DFT results

Ca2GeS4 [P2_1/m], +2.4% uniaxial strain along [001], other dimensions held by PET-MAD-S 1.6 (machine-learned potential) → energy relative to the unstrained structure 3.442 meV atom⁻¹, applied uniaxial stress (σ > 0 for tension) 1.908 GPa
Mn2BaF6 [P-31m], spins up-up-down by DFT (PBEsol) → largest atomic spin magnetic moment 4.549 μ_B, energy relative to the ferromagnetically initialized state -0.141 meV per Mn atom
Pt8Li [I4/mmm] by MACE-MPA-0 (machine-learned potential) → elastic stiffness coefficient c44 92.26 GPa, Poisson's ratio νH in the Hill approximation 0.356, longitudinal acoustic velocity (polycrystalline average) 4.046 km/s, S-wave velocity of the polycrystalline material 1.915 km/s, θD^el 259.2 K
LiCsGeF6 [P312] by PBEsol+D3(BJ) → calculated bandgap energy 6.18 eV
Ga2Ni12MoTa [I4/mmm] by MACE-MPA-0 (machine-learned potential) → V/N 11.7 A^3/atom
CaSi2 [P4_2/mnm] by r2SCAN+D3(BJ) (remark: doubtful: it includes the strain energy of another functional's geometry) → enthalpy of formation 0.36 eV atom⁻¹ [observed: CaSi2 (6-layer polytype, R-3m): formation enthalpy = -113.4 kJ/mol (powder, 298 K, Knudsen effusion mass spectrometry and microbalance)]
Ni5Cu [P-6m2] by HSE06 hybrid DFT → electronic density of states near the Fermi level (within about 0.2 eV) 0.295 states/eV per atom, spin polarization near the Fermi level -24.56 %, largest atomic spin magnetic moment 1.059 μ_B
AgPd2Sr2 [Immm] by DFT (PBEsol) → electronic density of states near the Fermi level (within about 0.2 eV) 0.336 states/eV per atom, G_Hill 24.35 GPa, isotropic Young's modulus in the Voigt–Reuss–Hill (VRH) scheme 64.67 GPa, Poisson's ratio νH in the Hill approximation 0.328, longitudinal acoustic velocity (polycrystalline average) 3.691 km/s, S-wave velocity of the polycrystalline material 1.868 km/s
α-MgCl2 [R-3m] by HSE06 hybrid DFT → calculated Eg (direct) 6.909 eV [observed: band gap = 7.5 eV (estimated from Cl K X-ray emission and absorption spectra)]
ordered Hf0.8Zr0.2Ag [P4/mmm] by optB88-vdW → V/N 19.7 A^3/atom
BaAgGa3 [I4mm] by DFT (PBEsol) → calculated bandgap energy 0.00 eV
SrIn4As2 [C2/m], on the lattice of BaIn4As2 by r2SCAN meta-GGA → electronic density of states near the Fermi level (within about 0.2 eV) 0.394 states/eV per atom
anti-ThCr2Si2-type BiGd2O2 by WC → net spin moment 2.79 Bohr magnetons per atom
LuSb2O4Cl [P4/mmm] by MGGAC → direction-averaged hole mass mh (harmonic mean) 0.814 mₑ
SnSi6C7 [Imm2] by AM05 → calculated Eg (direct) 0.784 eV
AuFeY2 [P4/mmm], -1.5% biaxial strain in the (001) plane by SevenNet-0 (machine-learned potential) → V/N 21.6 A^3/atom
ordered Sn0.25Ge0.25Si0.5O2 [Pm] by rigid-ion Morse (force field) (remark: without LO-TO splitting) → highest phonon wavenumber at q = 0 (without LO–TO splitting) 969 1/cm
gamma-MnO2 [C2/m] by DFT (PBEsol) (remark: not the ground state) → net spin moment 1.00 Bohr magnetons per atom
In2Sc3YN6 [Amm2], -3.6% biaxial strain in the (001) plane by rSCAN → direction-averaged hole mass mh (harmonic mean) 0.524 mₑ, energy relative to the unstrained structure 39.79 meV atom⁻¹, mean in-plane stress (negative in compression) -14.37 GPa
OsK2Br6 [Fm-3m], +1% uniaxial strain along [111] by r2SCAN meta-GGA → net spin moment 0.22 Bohr magnetons per atom
IrCo4Ni [P3m1] by MACE-MPA-0 (machine-learned potential) → elastic stiffness coefficient c44 82.62 GPa, Poisson's ratio νH in the Hill approximation 0.295, longitudinal acoustic velocity (polycrystalline average) 5.662 km/s, S-wave velocity of the polycrystalline material 3.055 km/s, θD^el 445.9 K
PbCoRuO6 [P312], -1.5% uniaxial strain along [0001] by PET-OMat-S (machine-learned potential) → V/N 12.4 A^3/atom
TiCu2K2Se4 [C222] by HSE06 hybrid DFT → E_onset (α = 10 μm⁻¹) 3.036 eV, reflectance (589 nm) 18.81 %, real refractive index (589 nm) 2.531, k (589 nm) 0.000, real refractive index (193 nm) 2.189, k (193 nm) 1.207
HfMg2PO6 [R3] by SevenNet-0 (machine-learned potential) → elastic stiffness coefficient c11 109.2 GPa, elastic stiffness coefficient c12 85.02 GPa, elastic stiffness coefficient c13 7.97 GPa, elastic stiffness coefficient c33 91.62 GPa, elastic stiffness coefficient c44 16.07 GPa